Calculated properties

| Formula | Symmetry | System | Theory | Remark | Work function [eV] | observed |
|---|---|---|---|---|---|---|
| Ti3WIr2 | Cmmm | (130) surface, ending in 2 Ti (out of 3 Ti) over WIr2 | r2SCAN | - | 3.14 | - |
| FeNi4 | I4/m | (1 1 0) surface, terminated by Ni over Ni and Fe | r2SCAN | - | 4.34 | FeNi4 (Fm-3m): work function = 5 eV |
| Cu5Sn2Te7 | C2 | (1 0 0) surface, terminated by Te over Te | r2SCAN+rVV10 | - | 5.15 | - |
| NdNi4Cd | F-43m | (3 1 1) surface, terminated by Cd over 3 Ni | r2SCAN | - | 3.77 | - |
| VIrGe | F-43m | (311) surface, ending in Ir over Ge | r2SCAN | - | 4.35 | - |
| ZrPtSi | Pnma | (0 0 1) surface, terminated by Zr over Si | r2SCAN | - | 3.87 | - |
| Mn5Ir | Cmmm | (1 3 1) surface, terminated by Mn5Ir over Mn5Ir | r2SCAN | - | 4.65 | - |
| HfCuGe | Pnma | (210) surface, ending in Ge over Hf | r2SCAN | - | 4.34 | - |
| V2Ru3Zn | P4/mmm | (1 0 1) surface, terminated by VRu over RuZn | r2SCAN | - | 3.95 | - |
| monoclinic titanium monoxide | - | (0 0 1) surface, terminated by TiO over Ti | r2SCAN | - | 3.11 | TiO (phase not stated): work function = 4.7 eV (photoemission spectroscopy) |
| VAu5 | Cmmm | (0 0 1) surface, terminated by VAu2 over 3 Au | r2SCAN | - | 4.48 | - |
| ordered AgTe0.5Se1.5 | Cc | (0 0 1) surface, terminated by half a layer of Se over Ag2Te | r2SCAN+rVV10 | - | 4.99 | - |
| MgZr2Ti | P4/mmm | (1 0 1) surface, terminated by Zr over Mg | r2SCAN | - | 3.56 | - |
| Sr5Ge3 | I4/mcm | (101) surface, ending in Sr over Ge, Sr, Ge, Sr and Ge | r2SCAN | - | 2.97 | - |
| CuMn2O4 | I41/amd | (001) surface, ending in 2 O over 2 Mn | r2SCAN | - | 4.94 | - |
| tetragonal triiron boride | I-4 | (1 0 0) surface, terminated by Fe over B | r2SCAN | - | 4.26 | - |
| Y4PtGa3 | Imm2 | (0 1 1) surface, terminated by Y over Pt | r2SCAN | - | 3.23 | - |
| WMoNiB2 | Imm2 | (0 0 1) surface, terminated by W over Mo | r2SCAN | - | 4.78 | - |
| CuTi2S4 | R-3m | (0001) surface, terminated by Ti over Cu and 4 S | r2SCAN | - | 3.30 | - |
| Ti4Zn3Ga | Pmmm | (1 0 0) surface, terminated by Zn3Ga over 4 Ti | r2SCAN | - | 3.83 | - |
| Ti4Fe5Al | P4/mmm | (100) surface, ending in Ti4Al over 5 Fe | r2SCAN | - | 4.02 | - |
| body-centered cubic magnesium | - | (1 0 0) surface, terminated by half a layer of Mg over Mg | r2SCAN | - | 3.61 | Mg (P63/mmc): work function = 3.66 eV |
| Mg7In | I4/mmm | (1 0 1) surface, terminated by Mg over Mg, Mg, Mg, Mg, Mg and Mg | r2SCAN | - | 3.62 | - |
| L12 hafnium trialuminide | Pm-3m | (1 1 0) surface, terminated by half a layer of Al over HfAl | r2SCAN | - | 4.23 | - |
| Ti3TaAl2 | P-3m1 | (10-10) surface, terminated by TiAl over TiTa | r2SCAN | - | 3.93 | - |
| Zr5GeSb3 | P6_3/mcm | (10-11) surface, terminated by half a layer of Zr2Ge over Sb | r2SCAN | - | 3.88 | - |
| ScVPt2Sn2 | Pmn2_1 | (0 0 1) surface, terminated by half a layer of Pt over Pt | r2SCAN | - | 4.29 | - |
| Sc4Mg3Ga | P4/mmm | (0 0 1) surface, terminated by Mg over Sc and Mg | r2SCAN | - | 3.40 | - |
| SrHfPt | P4/nmm | (1 0 3) surface, terminated by Sr over Pt (out of HfPt), Hf (out of HfPt) and Sr | r2SCAN | - | 2.66 | - |
| SrCuAs | P6_3/mmc | (0001) surface, terminated by half a layer of Sr over CuAs | r2SCAN | The ionisation energy lies outside the usual range, so it may be wrong | 1.99 | - |
| Pb2Bi2Te5 | P-3m1 | (0001) surface, terminated by Te over Pb | r2SCAN+rVV10 | - | 5.65 | - |
| Sc3IrO | Cmcm | (0 0 1) surface, terminated by ScIr over Sc | r2SCAN | - | 3.55 | - |